DFT results

monoclinic LaVO<sub>4</sub>
functional: B3LYP
remark: the highest of several in any direction
wavenumber of the LO mode at the zone centre: 946 1/cm

rhombohedral Sb [R-3m]
functional: r²SCAN+D4
a: 4.327 angstrom
c lattice constant: 11.399 angstrom
experiment: a = 4.31, c = 11.279 Å (arsenic structure, 299 K, X-ray diffraction)

rock-salt NaBr
functional: r²SCAN+rVV10, at 300 K with vibrations
cell volume per atom: 27 A^3/atom
experiment: volume = 26.65 Å³/atom (305 K, diffraction)

B1 GdAs
functional: DFT-LDA
m<sub>spin</sub>(Gd): 6.91 μ_B

V5Ge3 [I4/mcm]
functional: r²SCAN+D3
E<sub>f</sub>: -0.4 eV per atom
experiment: formation enthalpy = -331.8 kJ/mol (tetragonal, 298 K)

Re<sub>2</sub>P [Pnma]
functional: revTPSS
modulus of elasticity in shear (isotropic): 206 GPa
isotropic modulus of elasticity E: 512 GPa
ν (polycrystalline): 0.243
stiffness matrix element C11: 692 GPa
stiffness matrix element C12: 223 GPa
stiffness matrix element C13: 212 GPa

PtSe<sub>2</sub> [P-3m1]
functional: DFT-LDA
E<sub>f</sub>: -0.4 eV per atom

6H-perovskite Ba<sub>3</sub>ZnSb<sub>2</sub>O<sub>9</sub>
functional: B3LYP
remark: of the electrons alone, at long wavelengths
optical index n: 1.94
n<sub>max</sub> − n<sub>min</sub>: 0.0366

cubic Laves phase ZrFe<sub>2</sub>
functional: r²SCAN+D3
a: 7.064 angstrom
experiment: a = 7.064 Å (polycrystal, X-ray diffraction at room temperature)

GdMnO<sub>3</sub> [Pnma]
functional: r²SCAN+rVV10
cell volume per atom: 11 A^3/atom
experiment: volume = 11.59 Å³/atom (diffraction)

Eu3Sb4S9 [Pnma]
functional: r²SCAN0
cell volume per atom: 25 A^3/atom
experiment: volume = 24.77 Å³/atom (diffraction)

Gd<sub>4</sub>GaSbS<sub>9</sub> [Aea2]
functional: optB88-vdW
a: 13.637 angstrom
b-axis lattice constant: 13.970 angstrom
c lattice constant: 14.183 angstrom
experiment: a = 13.573, b = 13.896, c = 14.098 Å (293 K, diffraction, on the paper's own axes)

α-Sr<sub>3</sub>(PO<sub>4</sub>)<sub>2</sub> [R-3m]
functional: PBE0
cell volume per atom: 13 A^3/atom
experiment: volume = 12.76 Å³/atom (300 K, diffraction)

β-GaN
functional: LAK
theoretical VBM–CBM gap: 2.3 eV
experiment: band gap = 3.3 eV (cubic)

CeRhIn<sub>5</sub> [P4/mmm]
functional: r²SCAN, at 300 K with vibrations
cell volume per atom: 24 A^3/atom

B1 ZrC
functional: HSE06 hybrid DFT
E<sub>f</sub>: -1.0 eV per atom
experiment: formation enthalpy = -184.6 kJ/mol (cubic, NaCl-type)